NbCo (P-6m2) by PBEsol -> volumetric mass density 9.078 g/cm3, average nearest-neighbor distance 2.640 Å, a 2.761 Å, length of lattice vector c 4.208 Å, average distance from the Nb site to its 6 nearest neighbors 2.640 Å
Ni3SrAs (P4/nmm) by PBE -> net magnetization 0.00 μ_B/atom
hexagonal close-packed Ni by MS2 -> net magnetization 0.71 μ_B/atom [measured: Ni (Fm-3m): saturation moment per atom 0.606 μB (extrapolated to 0 K)]
MoSi2-type CuHf2 by optB86b-vdW -> volume per atom 18.4 Å³ per atom [measured: volume 18.64 Å³/atom (diffraction)]
Al3Sn3Zr2 (P-4m2) by LDA -> ΔE_f -0.26 eV per atom
ordered Ge0.5Si0.5O2 (Cmmm), at a pressure of 2 GPa by PBE -> calculated lowest direct bandgap 2.800 eV
NbPt2SeTe5 (P3m1) by r2SCAN -> D(E) averaged from about 0.2 eV below to about 0.2 eV above E_F 0.512 states/eV per atom
ordered InGa0.5Al0.5O3 (P-6m2) by PBE -> conduction-band effective mass 0.22 m0
Ga4Cl7 (R-3m), at a pressure of 6 GPa by HSE06@PBE -> calculated lowest direct bandgap 3.956 eV
ordered Si0.5Ge0.5 (Cm) by PW91 -> calculated lowest direct bandgap 0.835 eV
Li (Fm-3m) by PBE -> a 4.327 Å, volumetric mass density 0.569 g/cm3, average nearest-neighbor distance 3.059 Å [measured: a = 4.41 Å (polycrystal, 77 K, X-ray diffraction), density 0.5445 g/cm³ (ccp, 78 K)]
columbite TiO2 by PBEsol -> calculated energy gap 2.66 eV [measured: TiO2 (Pbcn): band gap 3.18 eV (powder, nanostructure, valence-loss EELS and UV-VIS diffuse reflectance)]
ordered Zr0.75Hf0.25O2 (I-42m) by PBE (remark: doubtful) -> hole eff. mass (directional harmonic avg.) 1.520 m0
InSc3YN5 (I4mm) by PET-OMat-S (machine-learned potential) -> volume per atom 12.5 Å³ per atom
PbMgPAs (R3m) by revTPSS -> D(E) averaged from about 0.2 eV below to about 0.2 eV above E_F 0.172 states/eV per atom, mean Fermi velocity ⟨v_F⟩ 3.068 10⁵ m/s
MnRb2Te2 (Ibam), at a pressure of 2 GPa by PBEsol+U -> highest spin moment of any atom 4.420 μB
ordered W0.5Mo0.5O3 (Pm) by HSE06 -> calculated energy gap 2.56 eV
MgNaHBr2 (Pmmm), at a pressure of 1 GPa by PBE+D3(BJ) -> calculated energy gap 3.76 eV
MoSeTe, two-dimensional crystal by LDA (remark: doubtful) -> ionisation energy 4.99 eV
Mg4PI5 (P-62m) by optB88-vdW (remark: without LO-TO splitting) -> highest phonon wavenumber at q = 0 (without LO–TO splitting) 386 cm-1
ZrTe2 (P-3m1), ε_biax = +2% in the (0001) plane by PBE+D3(BJ) -> strain component in the direction normal to (0001) -0.938 %
Sn2CSiO8 (C2), ε_biax = +3% in the (100) plane by revPBE+D3(BJ) -> calculated energy gap 2.54 eV
ZnCrTe2 (R-3m) by PBEsol (remark: not the ground state) -> D(E) averaged from about 0.2 eV below to about 0.2 eV above E_F 0.451 states/eV per atom, mean Fermi velocity ⟨v_F⟩ 4.363 10⁵ m/s, electron spin polarization in an energy window around E_F 7.56 %, highest spin moment of any atom 3.206 μB
Ni3PtGeSi3 (Pm), +2% axial strain in the [100] direction by PBE -> D(E) averaged from about 0.2 eV below to about 0.2 eV above E_F 0.311 states/eV per atom
BiBa4Sb (Cmcm) by PBE -> D(E) averaged from about 0.4 eV below to about 0.4 eV above E_F 0.615 states/eV per atom, energy relative to the I4mm ordering 0.630 meV atom⁻¹
NbC (P6_3/mmc) by r2SCAN -> D(E) averaged from about 0.2 eV below to about 0.2 eV above E_F 0.413 states/eV per atom, mean Fermi velocity ⟨v_F⟩ 4.490 10⁵ m/s
VPb2 (P6222) by MACE-MPA-0 (machine-learned potential) -> volume per atom 24.7 Å³ per atom
ordered Hf0.5Ti0.5O2 (I4_1md), ε_biax = +0.75% in the (001) plane by GW (G0W0@PBE) -> calculated energy gap 3.89 eV [measured: Hf0.5Ti0.5O2 (orthorhombic, Pbcn): optical gap 3.42 eV (film, annealed, indirect allowed transition, XPS Hf:Ti 0.38:0.62, optical absorption)]
PdCo3Fe4 (P4/mmm) by AM05 -> D(E) averaged from about 0.2 eV below to about 0.2 eV above E_F 0.692 states/eV per atom, electron spin polarization in an energy window around E_F -58.13 %, highest spin moment of any atom 2.803 μB
InI, two-dimensional crystal, uniaxially strained in-plane by -0.5%, normal to a shortest lattice vector by HSE06 -> calculated lowest direct bandgap 2.781 eV
Ga4P3Sb (Amm2), on the lattice of Ga4P3As by HSE06 -> calculated energy gap 1.00 eV
ordered Sn0.25Si0.25Ge0.5 (I-42d), ε_biax = -1% in the (001) plane by PBEsol -> elastic strain energy 1.908 meV atom⁻¹, average in-plane stress (tensile positive) -1.191 GPa